Simulation summary

- intermetallic Hf2CrMn3 (R-3m): PET-OMat-S (machine-learned potential) volume 14.4 Å³/atom
- intermetallic IrCuNi2Al4 (R-3m): HISS+SOC volume 12.4 Å³/atom
- Li2AlBSe4 (I-4): DFT-PBEsol volume 20.3 Å³/atom
- double perovskite Ba2YNbO6, biaxially strained by +2.4% in the (001) plane: AM05 volume 15.6 Å³/atom [experimental value: unstrained Ba2YNbO6 (Fm-3m): volume 14.99 Å³/atom (diffraction)]